First-principles data

[HSE06 hybrid DFT] I₂Te₂Zn₃ (P-4m2, No. 115): calculated Eg^dir = 2.73 eV
[HSE06 hybrid DFT] ordered Rb₀.₅K₀.₅O (P-62m, No. 189): calculated Eg^dir = 3.82 eV, D_calc = 3.30 g/cm3, formation energy ΔEcp relative to the most competing phases = 19 meV atom⁻¹
[HSE06 hybrid DFT] NaLiZn2P2 (P63mc): calculated Eg^dir = 1.73 eV
[HSE06 hybrid DFT] KSrP (Pnma): calculated Eg^dir = 2.20 eV
[HSE06 hybrid DFT] K2PtCl6-type rubidium hexachlorozirconate: calculated Eg^dir = 4.84 eV
[r2SCANh] AgAsMoO₆ (Pca2₁, No. 29): calculated Eg^dir = 2.75 eV, D_calc = 4.99 g/cm3
[HSE06 hybrid DFT] B₂O₁₂W₃ (P2, No. 3): calculated Eg^dir = 3.81 eV
[HSE06 hybrid DFT] TcAgP₄ (technetium silver phosphide) (C2/m, No. 12): calculated Eg^dir = 0.49 eV
[HSE06 hybrid DFT] elpasolite F₆GaNaRb₂: calculated Eg^dir = 8.66 eV
[HSE06 hybrid DFT] TlBaSe₂ (thallium barium selenide) (I-42m, No. 121): calculated Eg^dir = 2.20 eV
[r2SCAN+rVV10] Na2Be3Al2F14 (P1): calculated Eg^dir = 6.62 eV
[HSE06 hybrid DFT] VSbO₄ (vanadium antimonate) (C2/c, No. 15): calculated Eg^dir = 2.94 eV
[HSE06 hybrid DFT] TlCl (thallium chloride) (Cmcm, No. 63): calculated Eg^dir = 3.10 eV; vs experimental value: TlCl (CsCl structure, Pm-3m): smallest direct gap = 3.41 eV (4.2 K, X6+ to X6-)
[HSE06 hybrid DFT] AgAsCl₆Rb₂ (Fm-3m, No. 225): calculated Eg^dir = 3.27 eV, D_calc = 3.35 g/cm3, formation energy ΔEcp relative to the most competing phases = 18 meV atom⁻¹
[r2SCAN+rVV10] hexagonal lithium iodide: calculated Eg^dir = 5.03 eV; vs experimental value: LiI (P63mc): optical gap = 6.12 eV (film, exciton spectrum)
[HSE06 hybrid DFT] C₂K₂O₅ (Amm2, No. 38): calculated Eg^dir = 4.25 eV
[HSE06 hybrid DFT] SbSeBr (antimony selenobromide) (F-43m, No. 216): calculated Eg^dir = 2.06 eV
[HSE06 hybrid DFT] TlPd₂Se₃ (thallium palladium selenide) (P-3m1, No. 164): calculated Eg^dir = 0.43 eV
[HSE06 hybrid DFT] LiAlSe₂ (lithium aluminum selenide) (I-42d, No. 122): calculated Eg^dir = 3.97 eV; vs experimental value: LiAlSe2 (Pna21): band gap = 3.6 eV (powder, optical band gap)
[r2SCAN+U+rVV10] Rb₂MnCrBr₆ (rubidium manganese chromium bromide) (I4/m, No. 87): calculated Eg^dir = 1.36 eV
[r2SCAN meta-GGA] H₃I₃OPb (R3, No. 146): calculated Eg^dir = 3.33 eV
[HSE06 hybrid DFT] BaLuO₆PbTa (R3, No. 146): calculated Eg^dir = 5.19 eV
[HSE06+D3] Br₁₄Pb₅Sr₃Te (Imm2, No. 44): calculated Eg^dir = 2.80 eV, D_calc = 6.15 g/cm3
[HSE06 hybrid DFT] AuOBr (P21/c): calculated Eg^dir = 1.07 eV